We ran PBEsol on BaCaCr2O6 (space group P4/mmm) (-1% biaxial strain in the (001) plane) (remark: not the ground state) and found that its lattice constant a is 3.790 Å, its lattice constant c is 7.647 Å, its density is 5.705 g/cm³, its mean distance to the nearest neighbour is 2.042 Å, its shortest distance from Ca to its first shell of neighbours is 2.619 Å and its longest distance from Ca to its first shell of neighbours is 2.680 Å.
When Ti2TaW3 (space group P3m1, No. 156) (+1.6% equibiaxial strain in (0001)) is calculated with r2SCAN, the lattice constant a is 4.581 Å, the lattice constant c is 5.501 Å, the density is 13.76 g/cm³, the mean distance to the nearest neighbour is 2.737 Å, the shortest distance from Ta to its first shell of neighbours is 2.747 Å and the longest distance from Ta to its first shell of neighbours is 3.286 Å.
We ran PBE on Hf2ZrTiO8 (space group I-42m, No. 121) and found that its lattice constant a is 5.045 Å, its lattice constant c is 10.51 Å, its density is 7.745 g/cm³, its mean distance to the nearest neighbour is 1.983 Å, its shortest distance from Ti to its first shell of neighbours is 1.863 Å and its longest distance from Ti to its first shell of neighbours is 1.863 Å.
When TaWS2Se2 (space group P3m1, No. 156) ([1-100] axis strained uniaxially by +2.4%) is calculated with PBE+D3(BJ), the lattice constant a is 3.341 Å, the lattice constant c is 24.71 Å, the density is 8.283 g/cm³, the mean distance to the nearest neighbour is 2.491 Å, the shortest distance from W to its first shell of neighbours is 2.425 Å and the longest distance from W to its first shell of neighbours is 2.566 Å.
When rock-salt TiN (space group Fm-3m) is calculated with PBEsol, the lattice constant a is 4.205 Å, the density is 5.529 g/cm³, the mean distance to the nearest neighbour is 2.102 Å, the shortest distance from N to its first shell of neighbours is 2.102 Å and the longest distance from N to its first shell of neighbours is 2.102 Å. As measured, TiN (Fm-3m) has a = 4.24 Å and a density of 5.43 g/cm³ (theoretical (fully dense) value).
We ran PBE+D3(BJ) on AgAlOSe (space group Pmm2, No. 25) (pressure: 1.5 GPa) and found that its lattice constant a is 2.902 Å, its lattice constant b is 4.754 Å, its lattice constant c is 6.120 Å, its density is 4.520 g/cm³, its mean distance to the nearest neighbour is 2.175 Å and its shortest distance from Ag to its first shell of neighbours is 2.623 Å.
When Eu2Ni2Tl (space group P4/mbm, No. 127) is calculated with PBE+U, the lattice constant a is 7.412 Å and the lattice constant c is 4.230 Å.
When LiVO2 (space group R-3m, No. 166) is calculated with PBEsol, the lattice constant a is 2.764 Å, the lattice constant c is 14.89 Å, the density is 4.546 g/cm³, the mean distance to the nearest neighbour is 2.008 Å, the shortest distance from V to its first shell of neighbours is 1.994 Å and the longest distance from V to its first shell of neighbours is 1.994 Å. When it is measured, a = 2.84, c = 14.7 Å (α-NaFeO2 type) and the density is 4.4 g/cm³.
When NaZnCO3F (space group P-6m2, No. 187) (pressure: 2 GPa) is calculated with r2SCAN, the lattice constant a is 4.838 Å, the lattice constant c is 3.778 Å, the density is 3.629 g/cm³, the mean distance to the nearest neighbour is 1.618 Å, the shortest distance from O to its first shell of neighbours is 1.283 Å and the longest distance from O to its first shell of neighbours is 1.283 Å.
We ran PBEsol on AuIn4 (space group C2/m, No. 12) ([010] axis strained uniaxially by -0.8%) and found that its lattice constant a is 6.191 Å, its lattice constant b is 3.539 Å, its lattice constant c is 11.14 Å, its density is 9.078 g/cm³, its mean distance to the nearest neighbour is 2.930 Å and its shortest distance from Au to its first shell of neighbours is 2.802 Å.
When MgZnO2 (space group P3m1, No. 156) ([0001] axis strained uniaxially by -3%) is calculated with PBEsol, the lattice constant a is 3.300 Å, the lattice constant c is 4.976 Å, the density is 4.306 g/cm³, the mean distance to the nearest neighbour is 1.971 Å, the shortest distance from O to its first shell of neighbours is 1.964 Å and the longest distance from O to its first shell of neighbours is 1.987 Å.
We ran PBE on LaFe4Sb12 (space group Im-3, No. 204) and found that its lattice constant a is 9.184 Å. In experiments on LaFe4Sb12 (Im-3), a = 9.139 Å.
When TiFe2Sn3Bi (space group Pnma) is calculated with PBE, the lattice constant a is 20.21 Å, the lattice constant b is 3.984 Å and the lattice constant c is 7.624 Å.
We ran PBE on BaPdZnAs2 (space group C2/m, No. 12) (+2.4% equibiaxial strain in (001)) and found that its lattice constant a is 13.33 Å, its lattice constant b is 4.398 Å, its lattice constant c is 8.552 Å, its density is 6.493 g/cm³, its mean distance to the nearest neighbour is 2.739 Å and its shortest distance from As to its first shell of neighbours is 2.530 Å.
We ran r2SCAN on In3GaS4 (space group I422) (at 0.5 GPa) and found that its lattice constant a is 7.676 Å, its lattice constant c is 6.558 Å, its density is 4.662 g/cm³ and its mean distance to the nearest neighbour is 2.687 Å.
We ran r2SCAN on SnSi11 (space group C222, No. 21) (-0.8% equibiaxial strain in (001)) and found that its lattice constant a is 2.695 Å, its lattice constant b is 6.802 Å, its lattice constant c is 21.09 Å, its density is 3.673 g/cm³, its mean distance to the nearest neighbour is 2.485 Å and its shortest distance from Sn to its first shell of neighbours is 2.695 Å.
When SnGeTe4 (space group Cmc2_1, No. 36) (+0.75% equibiaxial strain in (010)) is calculated with rev-vdW-DF2, the lattice constant a is 4.292 Å, the lattice constant b is 14.48 Å, the lattice constant c is 12.03 Å, the density is 6.234 g/cm³, the mean distance to the nearest neighbour is 2.818 Å and the shortest distance from Sn to its first shell of neighbours is 2.923 Å.
We ran PBEsol on La2Ni4Zn3Ge3 (space group P6/mmm, No. 191) and found that its lattice constant a is 5.281 Å, its lattice constant c is 7.960 Å, its density is 8.003 g/cm³, its mean distance to the nearest neighbour is 2.593 Å, its shortest distance from Zn to its first shell of neighbours is 2.520 Å and its longest distance from Zn to its first shell of neighbours is 2.641 Å.
We ran rev-vdW-DF2 on ZrSnPtSe6 (space group R3) (+1.6% biaxial strain in the (0001) plane) and found that its lattice constant a is 6.620 Å, its lattice constant c is 17.86 Å, its density is 6.460 g/cm³, its mean distance to the nearest neighbour is 2.593 Å, its shortest distance from Sn to its first shell of neighbours is 2.739 Å and its longest distance from Sn to its first shell of neighbours is 2.768 Å.
We ran PBEsol on anti-Ruddlesden-Popper Sr4Sb2O (space group I4/mmm) and found that its lattice constant a is 4.937 Å, its lattice constant c is 17.12 Å, its density is 4.855 g/cm³ and its mean distance to the nearest neighbour is 2.828 Å.
When CuAlI3Br (space group Cm, No. 8) is calculated with PBE+D3(BJ), the lattice constant a is 13.15 Å, the lattice constant b is 3.893 Å, the lattice constant c is 7.002 Å, the density is 5.190 g/cm³, the mean distance to the nearest neighbour is 2.654 Å and the β of the conventional cell is 100.3 °.
We ran PBE on Hg3ZnCdSeTe4 (space group Cm, No. 8) and found that its lattice constant a is 23.75 Å, its lattice constant b is 4.573 Å, its lattice constant c is 6.479 Å, its density is 6.712 g/cm³, its mean distance to the nearest neighbour is 2.735 Å and its β of the conventional cell is 105.8 °.
We ran rev-vdW-DF2 on ScGe2SbTe5 (space group P3m1) (+0.5% biaxial strain in the (0001) plane) and found that its lattice constant a is 4.237 Å, its lattice constant c is 16.98 Å, its density is 5.977 g/cm³, its mean distance to the nearest neighbour is 2.934 Å, its shortest distance from Ge to its first shell of neighbours is 2.909 Å and its longest distance from Ge to its first shell of neighbours is 3.109 Å.
When CdMg4O5 (space group I-4m2, No. 119) (+0.8% equibiaxial strain in (001)) is calculated with r2SCAN, the lattice constant a is 3.313 Å, the lattice constant c is 23.14 Å, the density is 3.788 g/cm³, the mean distance to the nearest neighbour is 2.000 Å, the shortest distance from Mg to its first shell of neighbours is 1.972 Å and the longest distance from Mg to its first shell of neighbours is 1.985 Å.